{"compound": "barium stannate (BaSnO3)", "space_group": "No. 148", "system": "at 5 gigapascals", "method": "BLYP+D3", "cell volume per atom [Å3/atom]": 16.4, "experiment": "BaSnO3 (Pm-3m) at ambient pressure: volume 13.87 Å³/atom (diffraction)"}